Compound; Space group; Case; Functional; V/N [Å³ per atom]; experiment
D022 TiAl3; -; under biaxial strain of +0.75% in the (001) plane; GGA-PBEsol; 15.8; -
zinc-blende GaAs; F-43m; -1% biaxial strain in the (001) plane; r²SCAN+D3(BJ); 22.3; unstrained GaAs (F-43m): volume = 22.59 Å³/atom (diffraction)
wurtzite InN; -; under 3 GPa; GGA-PBEsol; 15.1; InN (P63mc) at ambient pressure: volume = 15.39 Å³/atom (diffraction)
rocksalt BaSe; -; -; GGA-PBEsol; 35.1; volume = 35.94 Å³/atom (diffraction)
sylvite (KCl); -; -; LDA; 28.0; volume = 31.15 Å³/atom (diffraction)
quartz (SiO2); P3121, trigonal; under biaxial strain of +2% in the (0001) plane; non-SCC DFTB (tight binding); 12.8; unstrained SiO2 (P3221): volume = 12.58 Å³/atom (298 K, diffraction)
AlB2; P6/mmm, hexagonal; -; PET-OMAD-S (machine-learned potential); 8.5; -
B11 ZrAg; -; under 12 GPa; RPBE; 18.9; ZrAg (P4/nmm) at ambient pressure: volume = 19.85 Å³/atom (diffraction)